{"compound": "Ge2N2O", "space_group": "Cmc2_1", "system": "+2% strain applied along the [010] axis", "method": "MACE-MPA-0 (machine-learned potential)", "volume [Å³/atom]": 14, "expt.": "unstrained Ge2N2O (Cmc21): volume 13.68 Å³/atom (diffraction)"}
{"compound": "LaSr2Ca3", "space_group": "P4/mmm", "method": "PBEsol", "volume [Å³/atom]": 43}
{"compound": "Mg3Sn3S2Se4", "space_group": "P-3m1", "method": "PBEsol", "volume [Å³/atom]": 22}
{"compound": "Ti3Ir2NiAl3", "space_group": "P-62m", "method": "BEEF-vdW", "volume [Å³/atom]": 15}
{"compound": "SnSi4Ge2C", "space_group": "Pm", "system": "+2% isotropic strain within the (001) plane", "method": "PET-OMAD-S (machine-learned potential)", "volume [Å³/atom]": 20}
{"compound": "Al2PSb", "space_group": "R3m", "method": "LDA", "volume [Å³/atom]": 24}
{"compound": "SnGe3C2", "space_group": "P3m1", "system": "P = 2.5 GPa", "method": "LDA", "volume [Å³/atom]": 16}
{"compound": "AuAs", "space_group": "P4/nmm", "method": "rVV10", "volume [Å³/atom]": 20}